Formula  Symmetry  Method  Result  measured
tetragonal Sn₂Rh  #140  HSE06  E_f -0.49 eV per atom  -
cubic Eu₃S₄  #220  r2SCAN0  V/N 22.5 A^3/atom  volume = 22.14 Å³/atom (diffraction)